{"formula": "Ga1 In1 S2 Se1", "sg": "Cmc21", "xc": "rVV10", "atomic volume [Å³/atom]": 24.3}
{"formula": "PbSnS2", "sg": "C2/m", "xc": "PBEsol", "atomic volume [Å³/atom]": 24.7}
{"formula": "Au1 Ba1 O2", "sg": "C2/m", "xc": "PET-OMAD-S (machine-learned potential)", "atomic volume [Å³/atom]": 17.6}
{"formula": "Cs2 S1", "sg": "Fm-3m", "xc": "r2SCAN", "atomic volume [Å³/atom]": 45.4, "experimental value": "Cs2 S1 (Pnma): volume 39.93 Å³/atom (diffraction)"}
{"formula": "Al1 As2 B1", "sg": "P-4m2", "case": "(001) in-plane biaxial strain of -1.5%", "xc": "PBEsol+D3(BJ)", "atomic volume [Å³/atom]": 17.2}
{"formula": "As1 Cu1 S2 Sc2", "sg": "I-4m2", "xc": "PET-OMAD-S (machine-learned potential)", "atomic volume [Å³/atom]": 22.4}
{"formula": "Al3 As3 Bi1 In1", "sg": "P3m1", "xc": "r2SCAN", "atomic volume [Å³/atom]": 26.4}
{"formula": "As2 Ca2 Ga1 In1", "sg": "P4mm", "case": "at 3 GPa", "xc": "PBEsol", "atomic volume [Å³/atom]": 23.5}
{"formula": "P2 Pb1 Zn1", "sg": "I-42d", "case": "(001) in-plane biaxial strain of +2%", "xc": "PET-OMat-S+D3(BJ) (machine-learned potential)", "atomic volume [Å³/atom]": 24.0}
{"formula": "Zr2SSeTe2", "sg": "P3m1", "case": "+1% uniaxial strain along [11-20]", "xc": "vdW-DF3-opt2", "atomic volume [Å³/atom]": 27.0}
{"formula": "MgZnO2", "sg": "P4/nmm", "case": "at 2 GPa", "xc": "PBEsol", "atomic volume [Å³/atom]": 9.4}
{"formula": "Cu1 Sn1", "sg": "R-3m", "xc": "TPSS", "atomic volume [Å³/atom]": 18.5, "experimental value": "Cu1 Sn1 (P63/mmc): volume 19.33 Å³/atom (diffraction)"}
{"formula": "AgBiSCl2", "sg": "Cmcm", "xc": "PBEsol", "atomic volume [Å³/atom]": 23.2, "experimental value": "volume 24.02 Å³/atom (diffraction)"}
{"formula": "As3 Hf1 Hg1 La1", "sg": "P21/m", "xc": "HSE06", "atomic volume [Å³/atom]": 23.4}
{"formula": "Al1 N2 Si1 Zr4", "sg": "P-6m2", "xc": "r2SCAN", "atomic volume [Å³/atom]": 15.9}
{"formula": "Ba1 Pb2 Te3", "sg": "Immm", "xc": "PET-OMat-S (machine-learned potential)", "atomic volume [Å³/atom]": 38.5}